Hf6TaNbAl4 in #12 by PBEsol => longitudinal speed of sound in a polycrystal 4.456 km/s, transverse speed of sound in a polycrystal 2.411 km/s, elastic Debye temperature 302.4 K
NbVS5 in P21/m by evGW0@r²SCAN => calculated band gap 0.87 eV
ordered Mg0.5Cd0.5Sc in #225, keeping the MgSc2In lattice by r2SCAN => phonon-limited resistivity at 300 K 34.9 μΩ cm
BaVF6 in #166 by r2SCAN => volume 14.0 Å³/atom
Ga3Te2 in #12 by r2SCAN (remark: doubtful: two programs disagree under PBEsol) => density 6.200 g/cm³
Ga3AlP2As2 in #35 by PET-OMAD-S (machine-learned potential) => volume 21.4 Å³/atom
Mg2Zn2S3Te in #65, keeping the Mg2Cd2S3Te lattice by r2SCAN => lowest optical phonon at the zone centre (negative if imaginary) -137.8 cm⁻¹
Rb2SBr4 in I4/mmm by PBEsol => mean electron effective mass 0.64 m_e
lithium metastannate (Li2SnO3) in #65, -1.2% [100] uniaxial strain by PBEsol => volume 10.4 Å³/atom
MnSc2O in #160 by PBEsol+DMFT => largest lasting moment of a d shell in the paramagnet 3.384 μB, largest instantaneous moment of a d shell 3.577 μB
CsCdP in #194 by PBEsol+D3(BJ) => elastic constant C13 12.54 GPa, elastic constant C33 47.22 GPa, elastic constant C44 16.82 GPa, Poisson's ratio (Hill average) 0.241, longitudinal speed of sound in a polycrystal 3.614 km/s, transverse speed of sound in a polycrystal 2.112 km/s
TeSe3O in #1, +1% biaxial strain parallel to (010) by HSE06 => calculated band gap 2.09 eV
CuBSSe in #9 by PBEsol => hole mass (harmonic mean over directions) 0.350 m_e, shear modulus (Hill average) 58.97 GPa, Young's modulus (Hill average) 150.8 GPa, Poisson's ratio (Hill average) 0.279, longitudinal speed of sound in a polycrystal 6.145 km/s
SnSi3C2Ge2 in #25 by HSE06 => density of states within about 0.2 eV of the Fermi level 0.188 states/eV per atom
Ti2TaAl3 in #10 by HSE12s+SOC => calculated band gap 0.00 eV
omega-titanium by HSEsol => volume 16.5 Å³/atom; vs experimental value: Ti (P63/mmc): volume = 17.64 Å³/atom (diffraction)